rhombohedral Ba4HfO6 (R-3c)
functional: DFT-r2SCAN
cell volume per atom: 18.3 Å³/atom

orthorhombic SrIrSi4 (Pmma)
functional: DFT-PBEsol
cell volume per atom: 17.7 Å³/atom

rhombohedral BaSrAs (R-3m)
functional: rev-vdW-DF2
cell volume per atom: 46.8 Å³/atom

defect chalcopyrite ZnGa2Se4 (I-4)
functional: r²SCAN+rVV10
cell volume per atom: 23.7 Å³/atom

trigonal MgMn2P2 (P-3m1)
functional: DFT-r2SCAN
cell volume per atom: 17.4 Å³/atom

CuIn31P31I (R3m)
functional: r²SCAN+rVV10
cell volume per atom: 25.6 Å³/atom

orthorhombic K2Si2O5 (Ibam)
functional: DFT-r2SCAN
cell volume per atom: 16.5 Å³/atom
experimental value: K2Si2O5 (Cc): volume = 15.15 Å³/atom (150 K, diffraction)

Na2Ti3O7 (P21/m)
functional: DFT-r2SCAN
cell volume per atom: 12.0 Å³/atom
experimental value: volume = 12.16 Å³/atom (diffraction)

hexagonal SrNiO3 (P63/mmc)
functional: DFT-r2SCAN
cell volume per atom: 11.9 Å³/atom

rhombohedral BiAs3O6 (R-3m)
functional: DFT-HSE06
cell volume per atom: 19.0 Å³/atom

VFeRuAl (P4/nmm)
functional: DFT-r2SCAN
cell volume per atom: 13.0 Å³/atom

trigonal Zr3Be2Si2Bi2 (P-3m1)
functional: DFT-r2SCAN
cell volume per atom: 20.4 Å³/atom

orthorhombic Ti2Fe4AlSiH (Pmmm)
functional: DFT-PBEsol
cell volume per atom: 10.5 Å³/atom

Zn5SeS4 (I-4)
functional: r²SCAN+rVV10
cell volume per atom: 19.9 Å³/atom

trigonal Nb4V6Pt5B18 (P-3m1)
functional: DFT-r2SCAN
cell volume per atom: 9.7 Å³/atom

orthorhombic ZrCoSi (Pnma)
functional: DFT-PBEsol
cell volume per atom: 14.4 Å³/atom